First-principles data

DFT (PBEsol) run on monoclinic CdAs₄ [P2₁/c, monoclinic], germanium on the arsenic site (4-fold site), 1 of 24 replaced finished: D(E) averaged from about 0.4 eV below to about 0.4 eV above EF = 0.172 states/eV per atom
DFT (PBEsol) run on α-iron disilicide finished: D(E) averaged from about 0.4 eV below to about 0.4 eV above EF = 0.414 states/eV per atom
DFT (PBEsol) run on orthorhombic BaSrCu₂Ge₆ [Amm2, orthorhombic] finished: D(E) averaged from about 0.4 eV below to about 0.4 eV above EF = 0.245 states/eV per atom, arithmetic mean of the Voigt and Reuss shear moduli = 39.09 GPa, Hill Young's modulus EH = 99.18 GPa, maximum zone-centre vibrational frequency of the computational cell = 217.0 1/cm, formation energy referenced to the I4mm phases of SrCuGe₃ and BaCuGe₃ = 1.477 meV/atom, Poisson's ratio (Hill) = 0.269
MS-B86bl run on orthorhombic PdNiIn₄ [Fmmm, orthorhombic] finished: D(E) averaged from about 0.4 eV below to about 0.4 eV above EF = 0.450 states/eV per atom
optB88-vdW run on trigonal palladium ditelluride (PdTe₂) [P3̄m1, trigonal], copper on the palladium site, 1 of 9 replaced finished: D(E) averaged from about 0.4 eV below to about 0.4 eV above EF = 0.499 states/eV per atom
vdW-DF3-opt2 run on hexagonal Sc₃GaO [P6₃/mmc, hexagonal] finished: D(E) averaged from about 0.4 eV below to about 0.4 eV above EF = 0.808 states/eV per atom
DFT (PBEsol) run on CuAl2-type iron distannide (remark: not the ground state) finished: D(E) averaged from about 0.4 eV below to about 0.4 eV above EF = 0.622 states/eV per atom, spin polarisation near the Fermi level = -32.72 %, largest single-site spin moment (m_max) = 1.599 μ_B [experiment: ordered moment 1.7 μB (for Fe, at 5 K)]
DFT (PBEsol) run on orthorhombic Mn₂PdAu₃ [Cmmm, orthorhombic], neutral gold vacancy (next to 4 Au, 6 Mn and 2 Pd), 36-atom host supercell finished: D(E) averaged from about 0.4 eV below to about 0.4 eV above EF = 0.527 states/eV per atom, net spin magnetization integrated over the cell = 0.000 μ_B, largest single-site spin moment (m_max) = 4.010 μ_B